At the PET-OMAD-S (machine-learned potential) level, hexagonal La$_2$O$_3$ (space group P$\bar{3}$m1) (remark: doubtful: it relaxed to a cell whose proportions differ from the given one's by over 8%) shows an elastic constant C44 of 79.41 GPa, a Poisson's ratio (Hill average) of 0.238, a longitudinal speed of sound in a polycrystal of 6.332 km/s, a transverse speed of sound in a polycrystal of 3.711 km/s and an elastic Debye temperature of 487.8 K. As measured, La2O3 (P-3m1) has a Debye temperature of 433 K. According to DFT-PBEsol, GaB$_2$As$_2$Sb (space group I$\bar{4}$m2) has an elastic constant C44 of 85.49 GPa, a Poisson's ratio (Hill average) of 0.204, a Vickers hardness (empirical estimate) of 10.95 GPa, a longitudinal speed of sound in a polycrystal of 5.901 km/s, a transverse speed of sound in a polycrystal of 3.598 km/s and an elastic Debye temperature of 452.1 K. At the DFT-PBEsol level, InN (under 3 GPa) shows an elastic constant C44 of 46.95 GPa, a Poisson's ratio (Hill average) of 0.341, a longitudinal speed of sound in a polycrystal of 5.576 km/s, a transverse speed of sound in a polycrystal of 2.736 km/s and an elastic Debye temperature of 369.5 K. Experimentally, InN (P63mc) has a C44 of 55 GPa (film, grazing-incidence inelastic x-ray scattering). Experimentally, InN (wurtzite, P63mc) at ambient pressure has a Debye temperature of 660 K (calorimetric, calorimetry). At the PET-OMAD-S (machine-learned potential) level, Ru (under 6 GPa) shows an elastic constant C44 of 185.0 GPa, a Poisson's ratio (Hill average) of 0.256, a longitudinal speed of sound in a polycrystal of 6.963 km/s, a transverse speed of sound in a polycrystal of 3.988 km/s and an elastic Debye temperature of 559.9 K. Experimentally, Ru (hcp, P63/mmc) at ambient pressure has a Poisson's ratio of 0.251, a longitudinal speed of sound of 6530 m/s, or 6.53 km/s (293 K) and a transverse speed of sound of 3740 m/s. Experimentally, Ru (hexagonal, P63/mmc) at ambient pressure has a C44 of 181 GPa (single crystal, 298 K) and a Debye temperature of 600 K (approximate). According to DFT-PBEsol, SnSi$_3$ (space group P3m1) (ε$_{biax}$ = -2.4% in the (0001) plane) has an elastic constant C44 of 33.63 GPa, an energy relative to the unstrained cell of 14.71 meV/atom, a mean in-plane stress, positive in tension of -4.349 GPa, a Poisson's ratio (Hill average) of 0.303, a longitudinal speed of sound in a polycrystal of 6.042 km/s and a transverse speed of sound in a polycrystal of 3.214 km/s. At the PET-OMat-S (machine-learned potential) level, Zr2RuC (space group P63/mmc) shows an elastic constant C44 of 37.81 GPa, a Poisson's ratio (Hill average) of 0.335, a longitudinal speed of sound in a polycrystal of 5.545 km/s, a transverse speed of sound in a polycrystal of 2.759 km/s and an elastic Debye temperature of 367.5 K. According to DFT-PBEsol, AlRhLi$_2$ (space group F$\bar{4}$3m) has an elastic constant C44 of 60.67 GPa, a Poisson's ratio (Hill average) of 0.301, a longitudinal speed of sound in a polycrystal of 5.563 km/s, a transverse speed of sound in a polycrystal of 2.967 km/s and an elastic Debye temperature of 418.7 K. At the PET-OMAD-S (machine-learned potential) level, MoHfCP (space group P3m1) shows an elastic constant C44 of 138.4 GPa, a Poisson's ratio (Hill average) of 0.264, a longitudinal speed of sound in a polycrystal of 6.137 km/s, a transverse speed of sound in a polycrystal of 3.474 km/s and an elastic Debye temperature of 484.2 K. At the DFT-PBEsol level, ZnHgTe$_2$ (space group P$\bar{4}$m2) shows an elastic constant C44 of 24.70 GPa, a Poisson's ratio (Hill average) of 0.332, a longitudinal speed of sound in a polycrystal of 3.170 km/s, a transverse speed of sound in a polycrystal of 1.591 km/s and an elastic Debye temperature of 168.8 K. According to DFT-PBEsol, zinc-blende BeSe (space group F-43m) has an elastic constant C44 of 67.66 GPa, a Poisson's ratio (Hill average) of 0.226, a longitudinal speed of sound in a polycrystal of 5.932 km/s, a transverse speed of sound in a polycrystal of 3.531 km/s and an elastic Debye temperature of 454.3 K. At the DFT-PBE level, NbIr3 (space group Pm-3m) shows an elastic constant C44 of 248.1 GPa, a Poisson's ratio (Hill average) of 0.233, a longitudinal speed of sound in a polycrystal of 5.641 km/s, a transverse speed of sound in a polycrystal of 3.327 km/s and an elastic Debye temperature of 444.9 K. At the PET-OMAD-S (machine-learned potential) level, NaBi (space group P4/mmm) shows an elastic constant C44 of 11.39 GPa, a Poisson's ratio (Hill average) of 0.285, a longitudinal speed of sound in a polycrystal of 2.691 km/s, a transverse speed of sound in a polycrystal of 1.475 km/s and an elastic Debye temperature of 161.7 K. When it is measured, the Debye temperature is 140 K (tetragonal, calorimetric, low-temperature heat capacity). According to PET-OMAD-S (machine-learned potential), Mg$_2$CaN$_2$ (space group P$\bar{3}$m1) has an elastic constant C44 of 95.75 GPa, a Poisson's ratio (Hill average) of 0.212, a longitudinal speed of sound in a polycrystal of 8.460 km/s, a transverse speed of sound in a polycrystal of 5.115 km/s and an elastic Debye temperature of 715.2 K. According to DFT-PBEsol, GaBP2 (space group P3m1) (-2% biaxial strain in the (0001) plane) has an elastic constant C44 of 66.15 GPa, an energy relative to the unstrained cell of 10.99 meV/atom, a mean in-plane stress, positive in tension of -5.348 GPa, a Poisson's ratio (Hill average) of 0.235, a longitudinal speed of sound in a polycrystal of 7.686 km/s and a transverse speed of sound in a polycrystal of 4.522 km/s. At the PET-OMAD-S (machine-learned potential) level, chalcopyrite AlCuTe$_2$ shows an elastic constant C44 of 29.89 GPa, a highest zone-centre vibration of the computed cell of 310.7 cm⁻¹, a Poisson's ratio (Hill average) of 0.333, a longitudinal speed of sound in a polycrystal of 3.987 km/s, a transverse speed of sound in a polycrystal of 1.997 km/s and an elastic Debye temperature of 222.4 K. Experimentally, AlCuTe2 (I-42d) has a Debye temperature of 303 K (chalcopyrite). According to PET-OMAD-S (machine-learned potential), AlB2-type NbB$_2$ has an elastic constant C44 of 219.7 GPa, a highest zone-centre vibration of the computed cell of 763.5 cm⁻¹, a Poisson's ratio (Hill average) of 0.207, a longitudinal speed of sound in a polycrystal of 8.461 km/s, a transverse speed of sound in a polycrystal of 5.144 km/s and an elastic Debye temperature of 810.2 K. In experiments on NbB2 (P6/mmm), the Debye temperature is 606 K (calorimetric, low-temperature heat capacity). According to SevenNet-l3i5 (machine-learned potential), HfNbC2 (space group P-3m1) has an elastic constant C44 of 98.50 GPa, a Poisson's ratio (Hill average) of 0.272, a longitudinal speed of sound in a polycrystal of 6.733 km/s, a transverse speed of sound in a polycrystal of 3.766 km/s and an elastic Debye temperature of 536.8 K. According to DFT-PBEsol, AgInTe2 (space group I-42d) has an elastic constant C44 of 20.19 GPa, a highest zone-centre vibration of the computed cell of 165.1 cm⁻¹, a Poisson's ratio (Hill average) of 0.354, a longitudinal speed of sound in a polycrystal of 3.259 km/s, a transverse speed of sound in a polycrystal of 1.550 km/s and an elastic Debye temperature of 161.9 K. In experiments on it, the longitudinal speed of sound is 3.12 km/s (at room temperature, by ultrasonic pulse-echo, on a polycrystal), the transverse speed of sound is 1.516 km/s (diamond-like, ceramic, ultrasonic resonance interference) and the Debye temperature is 156 K (chalcopyrite, calorimetric, 0 K value, low-temperature specific heat). At the DFT-PBE level, PdCa (space group Pm$\bar{3}$m) (with the lattice vectors of CaCd) shows an elastic constant C44 of 8.50 GPa, a Drude plasma energy (mean over directions) of 4.315 eV, a resistivity times mean free path, ρλ (mean over directions) of 19.03 10⁻¹⁶ Ω m², a Poisson's ratio (Hill average) of 0.210, a longitudinal speed of sound in a polycrystal of 2.631 km/s and a transverse speed of sound in a polycrystal of 1.594 km/s. At the DFT-PBE level, rock salt CsF (space group Fm$\bar{3}$m) shows an elastic constant C44 of 7.96 GPa, a Poisson's ratio (Hill average) of 0.303, a longitudinal speed of sound in a polycrystal of 2.760 km/s, a transverse speed of sound in a polycrystal of 1.467 km/s and an elastic Debye temperature of 159.8 K. In the lab, it shows a C44 of 7.03 GPa (NaCl structure), a Poisson's ratio of 0.323 (NaCl structure, polycrystal, 298 K, Voigt-Reuss-Hill average of single-crystal constants, from single-crystal elastic constants) and a Debye temperature of 245 K (from measurements near half the Debye temperature). According to PET-OMAD-S (machine-learned potential), BiTlS$_2$ (space group R$\bar{3}$m) (under 2 GPa) has an elastic constant C44 of 37.36 GPa, a Poisson's ratio (Hill average) of 0.299, a longitudinal speed of sound in a polycrystal of 3.233 km/s, a transverse speed of sound in a polycrystal of 1.730 km/s and an elastic Debye temperature of 196.8 K. According to PET-OMAD-S (machine-learned potential), BiLa$_2$ (space group I4/mmm) has an elastic constant C44 of 0.85 GPa, a Poisson's ratio (Hill average) of 0.398, a longitudinal speed of sound in a polycrystal of 2.693 km/s, a transverse speed of sound in a polycrystal of 1.106 km/s and an elastic Debye temperature of 116.2 K. According to DFT-PBE, NaCl-type YSe has an elastic constant C44 of 13.55 GPa, a Poisson's ratio (Hill average) of 0.323, a longitudinal speed of sound in a polycrystal of 4.577 km/s, a transverse speed of sound in a polycrystal of 2.338 km/s and an elastic Debye temperature of 270.5 K. At the PET-MAD-S 1.6 (machine-learned potential) level, AlB$_2$P$_3$ (space group I$\bar{4}$m2) shows an elastic constant C44 of 112.3 GPa, a Poisson's ratio (Hill average) of 0.198, a Vickers hardness (empirical estimate) of 14.44 GPa, a longitudinal speed of sound in a polycrystal of 9.614 km/s, a transverse speed of sound in a polycrystal of 5.898 km/s and an elastic Debye temperature of 799.5 K.